Computed values

Calculations on CaZn2O3 [Imm2] with r²SCAN+rVV10 yield a bulk modulus of 104 GPa.

Calculations on Ti2CrPd [Fm-3m] with r2SCAN yield a bulk modulus of 177 GPa.

With r2SCAN, we obtain for Sr2RhNbO6 [R-3] a bulk modulus of 184 GPa.

With r2SCAN, we obtain for Mn3Co4Ge [R-3m] a bulk modulus of 208 GPa.

Calculations on aluminum tetraoxycarbide (Al4CO4) [Cmc2_1] with r2SCAN yield a bulk modulus of 138 GPa.

Calculations on magnesium stannide (Mg2Sn) [P-62m] with r2SCAN yield a bulk modulus of 48 GPa. In experiments on Mg2Sn (Fm-3m), the bulk modulus is 41.3 GPa (Voigt average from measured stiffnesses).

With r2SCAN, we obtain for MnCo [Pm-3m] a bulk modulus of 206 GPa.

With r2SCAN, we obtain for BaAgSF [P4/nmm] a bulk modulus of 58 GPa.

Calculations on K5AgI4 [I4/m] with r2SCAN yield a bulk modulus of 12 GPa.

Calculations on Rb2SiS3 [C2/m] with r²SCAN+rVV10 yield a bulk modulus of 21 GPa.

With r²SCAN+rVV10, we obtain for PrInTe2 [R-3m] a bulk modulus of 31 GPa.

Calculations on La4TaN5 [I4] with r2SCAN yield a bulk modulus of 123 GPa.

With r2SCAN, we obtain for GaAl4Sb5 [Imm2] a bulk modulus of 55 GPa.

Calculations on wurtzite lanthanum nitride with r²SCAN+rVV10 yield a bulk modulus of 92 GPa. In the lab, LaN (Fm-3m) shows a bulk modulus of 135.5 GPa (powder, high-pressure XRD).

With r2SCAN, we obtain for CaCo2Si2 [I4/mmm] a bulk modulus of 120 GPa.

Calculations on Fe14AlGe [Pm-3m] with r2SCAN yield a bulk modulus of 174 GPa.

Calculations on Rh2Zn5 [R-3m] with r2SCAN yield a bulk modulus of 128 GPa.

Calculations on ThNbC2 [R-3m] with r2SCAN yield a bulk modulus of 206 GPa.

With r²SCAN+rVV10, we obtain for Sb2SiTe4 [R-3m] a bulk modulus of 34 GPa.

With r2SCAN, we obtain for Hf3ZrN4 [P6_3/mmc] a bulk modulus of 272 GPa.

With r2SCAN, we obtain for MgAl2GeN4 [Pmn2_1] a bulk modulus of 187 GPa.

With r2SCAN, we obtain for Ga2SiTe [I-42d] a bulk modulus of 57 GPa.

With r2SCAN, we obtain for Li2PbGeS4 [I-42m] a bulk modulus of 41 GPa.

With PBEsol, we obtain for Zr3TiN4 [R-3m] a bulk modulus of 273 GPa.